When Ga5NiU (space group P4/mmm) is calculated with DFT-PBEsol (remark: not the ground state; doubtful), the net magnetic moment μ is 0.16 μ_B/atom.
When Ba2OTe (space group P4/nmm) ((001) biaxial strain, ε = -1%) is calculated with DFT-HSE06, the volume per atom is 31.6 A^3/atom. As measured, unstrained Ba2OTe (P4/nmm) has a volume of 31.49 Å³/atom (200 K, diffraction).
We ran rVV10 on Li2ReBr6 (space group P-31m) (remark: not the ground state; doubtful) and found that its harmonic mean of the directional hole effective masses is 1.463 m₀.
We ran rVV10 on CS2 (space group P42/mnm) ((001) biaxial strain, ε = +2.25%) (remark: without LO-TO splitting) and found that its highest Γ-point phonon frequency is 1480 cm-1. Measurements on unstrained CS2 (Cmce) find a highest zone-centre phonon of 1530 cm⁻¹ (ATR infrared).
We ran MACE-MPA-0 (machine-learned potential) on PtMn4TaC2 (space group Immm) and found that its isotropic shear modulus μ (Hill approximation) is 92.58 GPa, its aggregate Young's modulus Y (VRH) is 240.3 GPa, its Voigt-Reuss-Hill Poisson ratio ν_VRH is 0.298, its longitudinal sound velocity vl (polycrystalline) is 5.250 km/s, its transverse sound velocity vt of the polycrystalline aggregate is 2.818 km/s and its Debye temperature ΘD from the average sound velocity is 420.8 K.
When Nb2Co3Al (space group P4/mmm) is calculated with DFT-r2SCAN, the volume per atom is 13.0 A^3/atom.
When GdC2 (space group C2/c) is calculated with DFT-PBEsol (remark: without LO-TO splitting), the highest Γ-point phonon frequency is 1669 cm-1.
When C6Cl4S4 (space group P21/c) (+2.4% uniaxial deformation along [001]) is calculated with SOGGA, the calculated smallest direct gap is 0.964 eV.